Simulation summary

crystal & space group & system & theory & remark & cell volume per atom [Å³/atom] & measured \\
\hline
C54 titanium digermanide & Fddd, no. 70 & - & PET-OMAD-S (machine-learned potential) & - & 15.5 & volume = 15.97 Å³/atom (diffraction) \\
ordered Al$_{0.5}$Ga$_{0.5}$N & P3m1, no. 156 & 3/3 SL & hybrid DFT (HSE06) & - & 10.9 & - \\
TiSeS & R3m & 2 + 2 superlattice & rev-vdW-DF2 & - & 20.4 & - \\
ordered Hf$_{0.5}$Zr$_{0.5}$TiIr & Pmma, no. 51 & 2/2 SL & PET-OMat-S (machine-learned potential) & - & 17.5 & - \\
NbRu & P4/mmm & - & DFT (r2SCAN) & - & 15.8 & volume = 15.88 Å³/atom (diffraction) \\
Ru$_2$NiPt$_8$Au & Pmm2, no. 25 & 2/2 SL & DFT-PBEsol & - & 14.6 & - \\
HfZrTi2Ge8 & Pmm2 & 2 + 2 superlattice & DFT-PBEsol & - & 16.6 & - \\
Au$_2$InSn & P-3m1, no. 164 & 2/2 SL & r2SCAN+D3(BJ)-ATM & - & 22.2 & - \\
Nb$_2$C (niobium subcarbide) & P-3m1, no. 164 & - & DFT (r2SCAN) & - & 14.1 & - \\
Cr3Si-type Mo$_3$Pt & - & - & DFT-PBEsol & - & 15.2 & volume = 15.50 Å³/atom (diffraction) \\
HfCu$_3$ & Pm-3m, no. 221 & - & DFT (r2SCAN) & - & 14.4 & - \\
scheelite-type SrMoO4 & I41/a & - & PET-OMAD-S+D3(BJ) (machine-learned potential) & - & 14.0 & volume = 14.59 Å³/atom (diffraction) \\
CdZn$_5$Se$_3$S$_3$ & R3, no. 146 & 2/2 SL & PET-OMAD-S (machine-learned potential) & - & 21.6 & - \\
Zr$_2$MnZn & P4/mmm, no. 123 & - & DFT-PBEsol & - & 16.7 & - \\
Ta$_2$VFe & P4/mmm, no. 123 & - & WC & - & 14.6 & - \\
Mo$_2$B$_3$ & Cmcm, no. 63 & - & MACE-MPA-0 (machine-learned potential) & - & 9.4 & - \\
ordered Mo$_{0.5}$W$_{0.5}$FePt$_2$ & P4/mmm, no. 123 & 2/2 SL & DFT (LDA) & - & 13.9 & - \\
ErPS$_4$ & I4$_1$/amd, no. 141 & - & DFT-PBEsol & - & 22.6 & ErPS4 (I41/acd): volume = 22.22 Å³/atom (diffraction) \\
Fe$_4$MnCoPt$_2$ & P-6m2, no. 187 & 1/1 SL & DFT (r2SCAN) & doubtful & 13.4 & - \\
VRh & Cmmm, no. 65 & - & r2SCAN+SOC & - & 13.4 & VRh (P4/mmm): volume = 13.58 Å³/atom (diffraction) \\
BiTaO$_4$ (bismuth tantalate) & I4$_1$/amd, no. 141 & - & DFT (r2SCAN) & - & 15.8 & BiTaO4 (Pnna): volume = 13.72 Å³/atom (diffraction) \\
Ir$_2$Co$_3$Ni$_3$ & Pmm2, no. 25 & 1/1 SL & DFT-PBEsol & - & 11.5 & - \\
Ta$_6$FeRu & Amm2, no. 38 & 1/1 SL & PET-OMat-S (machine-learned potential) & - & 16.7 & - \\
La2AuZnSiGe & P3m1 & 2 + 2 superlattice & PET-MAD-S 1.6 (machine-learned potential) & - & 23.3 & - \\